DFT results

In7AlP3Sb5 (P3m1) by vdW-DF2 → volume 35.3 Å³/atom
NiCu2Al (R-3m, no. 166), +2.25% uniaxial strain along [0001], other dimensions held by DFT (PBEsol) → density of states within about 0.2 eV of the Fermi level 0.619 states/eV per atom, mean Fermi velocity 4.402 10⁵ m/s, energy relative to the unstrained cell 4.908 meV/atom, uniaxial stress, positive in tension 5.913 GPa
HfSiO4 (F-43m) by DFT (PBE) → energy of formation -3.09 eV/atom; vs lab value: HfSiO4 (I41/amd): formation enthalpy = -3.542 eV/atom (powder, 298 K, drop solution calorimetry)
VTaO4 (I41md, no. 109), +2% biaxial strain in the (001) plane, other dimensions held by DFT (PBEsol) (remark: doubtful) → energy relative to the unstrained cell 13.15 meV/atom
Mg2PtPb (P63/mmc, no. 194) by WC → density of states within about 0.2 eV of the Fermi level 0.204 states/eV per atom
InGa3S4 (P3m1, no. 156) by DFT-LDA → hole mass (harmonic mean over directions) 0.325 m_e
TiV2NbSe8 (Cmm2) by DFT-LDA → theoretical band gap 0.00 eV
Gd5Ni9As4P3 (P-6, no. 174) by PBE+U → lattice constant a 9.773 Å, lattice constant c 4.051 Å
AuAg (R-3m, no. 166) by DFT-LDA → density of states within about 0.4 eV of the Fermi level 0.319 states/eV per atom
rutile germania by DFT (PBE) → volume 9.7 Å³/atom; vs lab value: volume = 9.23 Å³/atom (diffraction)
BaZnF2Cl2 (R-3m, no. 166) by HSE06@PBE → theoretical band gap 5.36 eV
Ca4Fe6MoO16 (Fmm2, no. 42) by r2SCAN meta-GGA → largest spin moment on one atom 3.970 μB
Mg3H4O5 (P-3m1, no. 164), -1% uniaxial strain along [1-100] by PBEsol+D3 → mean electron mass 0.43 m_e
Ca4Mg7Zn (Amm2, no. 38), +2% biaxial strain in the (001) plane, other dimensions held by MACE-MPA-0 (machine-learned potential) → energy relative to the unstrained cell 4.821 meV/atom, mean in-plane stress, positive in tension 1.355 GPa
Sc3GaO6 (R3, no. 146), +3% biaxial strain in the (11-20) plane by DFT (PBEsol) → volume 11.5 Å³/atom
trigonal selenium (P3221, no. 154) by PBEsol+D3(BJ) (remark: doubtful: it relaxed to a cell whose proportions differ from the given one's by over 8%) → volume 22.2 Å³/atom; vs lab value: volume = 27.26 Å³/atom (diffraction)